Compound  Space group  System  Theory  Computed band gap [eV]  measured
Sr2CuInO3S  P4/nmm  -  evGW0@r²SCAN  1.92  band gap = 2.29 eV (powder, diffuse reflectance)
Cs3NaMoWO8  P3m1  +1% biaxial strain in the (0001) plane, other dimensions held  RS-DDH  7.95  -
Br1 Cs5 F4  C2/m  -  HSE  5.39  -
Sr2STe  P4/nmm  -  HSE  2.79  -
Ba2 O6 Sc1 Ti1  Fm-3m  -  HSE  0.00  -
Hf2 In1 Mg1  Fm-3m  -  GGA-PBEsol  0.00  -
Fe5 Hf1  F-43m  5 GPa  HSE  0.00  -
Au2 Mo1 Ru2 Ta1  Amm2  -  HSE  0.00  -
Ag3 F1 O4 S1  P-43m  -2% uniaxial deformation along [110]  DD-RSH-CAM  4.77  -
cassiterite (SnO₂)  -  (110) plane strained biaxially by +1.2%  EV93  1.27  unstrained SnO2 (P42/mnm): band gap = 3.6 eV (300 K, optical)
ordered MgS₀.₂Se₀.₈  I4/mmm  (001) plane strained biaxially by -1.5%  GW (G₀W₀@r²SCAN)  3.28  -
Sr3AsSb  Pmmn  on the lattice of Sr3AsBi  HSE  1.44  -